lead metaborate (PbB2O4) [C222]
functional: PBE
atomic volume: 10.2 Å³ per atom

Ti2Ta5Ga3C4 [R-3m]
functional: r²SCAN
mass per unit volume: 10.93 g cm⁻³
formation energy ΔEcp relative to the most competing phases: 33 meV per atom
DOS at EF: 0.30 per eV per atom

Hf2Zr2Al3 [P6/mmm]
functional: r²SCAN
net spin moment: 0.00 μ_B/atom

KYBeF6 [P21/m]
functional: r²SCAN
mass per unit volume: 3.54 g cm⁻³
formation energy ΔEcp relative to the most competing phases: -20 meV per atom
cohesive energy of the solid: 5.45 eV per atom

Ca4FeO5 [C2]
functional: r2SCAN+U
net spin moment: 0.00 μ_B/atom

LuScCm2O6 [P21/c]
functional: r²SCAN
mass per unit volume: 10.00 g cm⁻³
formation energy ΔEcp relative to the most competing phases: 16 meV per atom
cohesive energy of the solid: 6.98 eV per atom

CsICl4 [I4/mcm]
functional: PBE
mass per unit volume: 2.70 g cm⁻³
formation energy ΔEcp relative to the most competing phases: -79 meV per atom
cohesive energy of the solid: 2.21 eV per atom
observed: CsICl4 (phase not stated): density 3.374 g/cm³

TiRu3Os2Al4 [P4/mmm]
functional: r²SCAN
K0: 236 GPa

NaTiMoO4 [P2/m]
functional: r2SCAN+U
net spin moment: 0.00 μ_B/atom

LiCu2TaSe4 [I-42m]
functional: vdW-DF-cx
mass per unit volume: 6.01 g cm⁻³
formation energy ΔEcp relative to the most competing phases: 29 meV per atom

AlVF6 [R-3]
functional: r2SCAN+U
atomic volume: 11.6 Å³ per atom

Sc3In [Pm-3m]
functional: PBE
mass per unit volume: 4.45 g cm⁻³
formation energy ΔEcp relative to the most competing phases: 10 meV per atom
cohesive energy of the solid: 3.96 eV per atom
DOS at EF: 1.17 per eV per atom
observed: Sc3In (hexagonal, P63/mmc): density 4.38 g/cm³

orthorhombic hydrogen chloride
functional: derived from diffusion Monte Carlo on cohesion (with LDA's fixed nodes, against r2SCAN+rVV10)
decrease in E_coh on going to DMC: 0.03 eV per atom

Sr4Co2Fe2O11 [Fmmm]
functional: r2SCAN+U
atomic volume: 12.2 Å³ per atom

ScIrSn [P-62m]
functional: r²SCAN
mass per unit volume: 10.47 g cm⁻³
formation energy ΔEcp relative to the most competing phases: -38 meV per atom
cohesive energy of the solid: 5.66 eV per atom
DOS at EF: 0.45 per eV per atom

ordered RbBr0.5Cl0.5 [R-3m]
functional: HSE06
theoretical band gap: 5.71 eV

KMn2CuSb2 [I41md]
functional: r²SCAN
formation enthalpy: -0.29 eV per atom

Tb2NH3 [Pn-3m]
functional: PBE
remark: 4f moments left out
net spin moment: 0.00 μ_B/atom

caesium tetrafluoroaluminate (CsAlF4) [I41/a]
functional: r²SCAN
ε∞ (r2SCAN): 1.88

RbTe [P-62m]
functional: r2SCAN+rVV10
mass per unit volume: 3.79 g cm⁻³
formation energy ΔEcp relative to the most competing phases: 31 meV per atom
cohesive energy of the solid: 2.67 eV per atom

BaNiO3 [Pm-3m]
functional: r2SCAN+U
formation enthalpy: -1.65 eV per atom

Ba4Sb2S9 [I-4]
functional: r2SCAN+rVV10
theoretical band gap: 2.02 eV

Ac2CoMnO6 [Fm-3m]
functional: r2SCAN+U
mass per unit volume: 9.00 g cm⁻³
formation energy ΔEcp relative to the most competing phases: -64 meV per atom

CsNaCd2Te3 [P2221]
functional: r2SCAN+rVV10
formation enthalpy: -0.81 eV per atom

Tm3YC2O2 [R3m]
functional: r²SCAN
remark: 4f moments left out
net spin moment: 0.00 μ_B/atom

disilver selenide (Ag2Se) [P63/mmc]
functional: PBE
formation enthalpy: 0.06 eV per atom
observed: Ag2Se (P212121): formation enthalpy -37.67 kJ/mol, or -0.1301 eV/atom

chromium antimony trisulfide (CrSbS3) [Pnma]
functional: r²SCAN
max. atomic moment: 2.76 μB
μ_0M_s: 0.33 T
energetic preference for ferromagnetism over the lowest-lying alternative ordering: 1 meV per magnetic atom
observed: ordered moment 2.37 μB (for Cr, neutron powder diffraction)

LaNbF7 [Pmmn]
functional: r2SCAN+rVV10
theoretical band gap: 0.68 eV

NpPtB2 [R-3m]
functional: PBE
formation enthalpy: 0.06 eV per atom

NaLi(BF4)2 [P-4n2]
functional: r2SCAN0
formation enthalpy: -3.27 eV per atom

RbKTlGa2 [I4/mmm]
functional: r²SCAN
net spin moment: 0.00 μ_B/atom

TaW3B2 [Fmm2]
functional: r²SCAN
atomic volume: 12.6 Å³ per atom